Formula & Space group & System & lab value & Functional & Remark & Result \\
\hline
B2 AlNi & - & - & - & PBE+SOC & - & density of states N(E) averaged over approximately E$_F$ ± 0.2 eV 0.427 states/eV per atom; average electron speed at the Fermi level 7.219 10⁵ m/s \\
θ-Al$_2$O$_3$ & No. 12 & - & Al2O3 (corundum, R-3c): highest zone-centre phonon = 751 cm⁻¹ (ceramic, Raman backscattering) & rigid-ion Morse (force field) & without LO-TO splitting & ω$_{max}$(Γ) 933 cm^-1 \\
PtTi & No. 166 & - & - & PW91+SOC & - & computed E$_{gap}$ 0.00 eV \\
AsBiCaMn & No. 139 & +3% biaxial strain in the (001) plane & - & PBEsol & - & computed E$_{gap}$ 0.00 eV \\
MoSe$_8$V$_2$W & No. 187 & - & - & rev-vdW-DF2 & - & formation enthalpy -0.67 eV/atom \\
Al$_3$As$_4$In$_2$N & No. 160 & - & - & PET-OMAD-S (machine-learned potential) & - & formation enthalpy -0.22 eV/atom \\
HfMn$_2$O$_6$Ti & No. 146 & +0.5% biaxial strain in the (0001) plane & - & SevenNet-l3i5 (machine-learned potential) & - & average volume per atom 11.8 Å^3/atom \\
AlCaLiP$_2$ & No. 47 & -2.25% biaxial strain in the (001) plane, other dimensions held & - & LDA & - & density of states N(E) averaged over approximately E$_F$ ± 0.2 eV 0.450 states/eV per atom; mean in-plane stress σ$_∥$ (positive = tensile) -2.787 GPa \\
AlO$_7$ScSi$_2$ & No. 5 & - & - & SevenNet-0 (machine-learned potential) & - & lowest q = 0 optical phonon frequency ν$_{opt}$ (minus sign if imaginary) 125.1 cm^-1 \\
tolbachite (CuCl2) & C2/m & +4.5% shear strain between [100] and [010] & - & rev-vdW-DF2 & - & net spin moment 0.00 μ_B/atom \\
GeTiO3 & Pm-3m & - & - & SevenNet-l3i5 (machine-learned potential) & - & arithmetic mean of the Voigt and Reuss shear moduli 83.64 GPa; aggregate Young's modulus Y (VRH) 220.3 GPa; second-order elastic constant C$_{11}$ 354.5 GPa; second-order elastic constant C$_{12}$ 123.0 GPa; second-order elastic constant C$_{44}$ 67.15 GPa; Poisson's ratio (Voigt–Reuss–Hill average) 0.317 \\
AlN & - & +0.5% biaxial strain in the (10-10) plane & unstrained AlN (wurtzite, P63mc): band gap = 6.2 eV (298 K) & GW (G₀W₀@PBE) & - & computed smallest valence-to-conduction band gap at the same k-point 5.572 eV \\
CdGeMgO$_6$W & No. 146 & - & - & r²SCAN & - & average volume per atom 12.4 Å^3/atom \\
S$_5$Se$_3$SnW$_3$ & No. 156 & -1.5% uniaxial strain along [11-20] & - & GFN1-xTB (tight binding) & doubtful: it relaxed to a cell whose proportions differ from the given one's by over 8% & density of states N(E) averaged over approximately E$_F$ ± 0.4 eV 0.130 states/eV per atom; total energy per atom referenced to zero strain 1.598 meV/atom; uniaxial stress σ (positive in tension) -2.292 GPa \\
Al$_2$GaInP$_4$ & No. 6 & -1.5% uniaxial strain along [010] & - & r²SCAN & - & average volume per atom 21.4 Å^3/atom \\
CsTiBr3 & P63/mmc & +3% biaxial strain in the (0001) plane & - & PW91 & doubtful: the k-mesh, or the interpolation on it, may be too coarse & net spin moment 0.28 μ_B/atom \\